When Ir1 Te6 V2 (C2/m) is calculated with MACE-MPA-0 (machine-learned potential) (remark: without LO-TO splitting), the highest zone-center phonon frequency is 191 cm-1.
When S replacing Br in Br2 H1 K1 (I4/mcm) (on 1 of 16 sublattice sites) is calculated with HSE06, the substitution energy is 2.16 eV.
When P replacing C in C1 Mo3 N5 Nb3 (P3m1) (on 1 of 4 sublattice sites) is calculated with r²SCAN, the lattice constant a is 2.965 Å, the lattice constant c is 16.68 Å, the mean distance from the doped site to its 6 nearest neighbours is 2.320 Å and the change in volume per atom is 1.917 %.
When the (10-11) surface of ScPd3Au3 (R-3) (11.8 Å film) is calculated with PET-MAD-S 1.6 (machine-learned potential), the surface energy is 1.38 J/m2.
We ran r²SCAN+rVV10 on S replacing Te (site 2 of 7) in Hf1 Pd3 Se1 Te7 (P3m1) (on 1 of 21 sublattice sites) and found that its density of states within about 0.4 eV of the Fermi level is 0.403 states/eV per atom.
We ran HSE12s on a sheet of gamma′-GaSe (R-3m) (3 layers) and found that its ionization energy is 5.83 eV. As measured, GaSe (P-6m2) has an ionisation energy of 5.4 eV (ultraviolet photoemission in ultrahigh vacuum).
We ran optB86b-vdW on RuSeTe (P21/c) and found that its calculated smallest direct gap is 0.922 eV.
When the K1 Na2 O4 V1(100) surface (I-42m) (5.7 Å slab) is calculated with HSE03, the electron affinity is 1.81 eV.
We ran r²SCAN on a neutral O interstitial in ordered PbSe0.25Te0.75 (Pmmm) (32-site supercell, all Δμ = 0 relative to the elemental phases) and found that its formation energy is -0.61 eV.
We ran r²SCAN+rVV10 on Li replacing Mn in Al1 F5 Mn1 (Cmcm) (on 1 of 6 sublattice sites) (remark: doubtful: it includes the strain energy of another functional's geometry) and found that its substitution energy is 0.20 eV.
We ran r²SCAN on Pt3 Sr1 (R-3m) and found that its lattice constant a is 5.487 Å and its lattice constant c is 26.61 Å.
When S1 Se1 Te2 Zn4 (R3m) is calculated with evGW0@r²SCAN, the calculated widest gap near the Fermi level is 1.574 eV and the calculated gap between filled and empty levels is 1.574 eV.